SrPtSi (P213): theory against experiment

### Lattice constant a
| source | value | notes |
|---|---|---|
| GGA-PBEsol | 6.472 Å | calculated |
| GGA-PBE | 6.541 Å | calculated |
| lab | 6.499 Å | single crystal, 293 K, single-crystal X-ray diffraction |
| lab | 6.485 Å | - |